{"compound": "NbAs", "space_group": "I41md", "system": "-1% biaxial strain in the (110) plane", "method": "LDA", "atomic volume [A^3/atom]": 16.6, "measured": "unstrained NbAs (I41md): volume 17.39 Å³/atom (diffraction)"}
{"compound": "Rb3TeH", "space_group": "#221", "method": "r²SCAN", "atomic volume [A^3/atom]": 35.2}
{"compound": "Sc3AgAs2Se2", "space_group": "#115", "method": "GGA-PBEsol", "atomic volume [A^3/atom]": 27.0}
{"compound": "Bi4Ga4HgTe", "space_group": "#160", "method": "HISS", "atomic volume [A^3/atom]": 31.9}
{"compound": "Cs2KLuCl6", "space_group": "Fm-3m", "method": "GGA-PBEsol", "atomic volume [A^3/atom]": 33.2}
{"compound": "wurtzite AlSb", "method": "r²SCAN", "atomic volume [A^3/atom]": 29.6, "measured": "AlSb (F-43m): volume 28.86 Å³/atom (diffraction)"}
{"compound": "Ruddlesden–Popper Ti3Sr4O10", "system": "+0.5% equibiaxial strain in (001)", "method": "rigid-ion Morse (force field)", "atomic volume [A^3/atom]": 12.9}
{"compound": "Ca2SrSi", "space_group": "#123", "method": "LDA", "atomic volume [A^3/atom]": 31.3}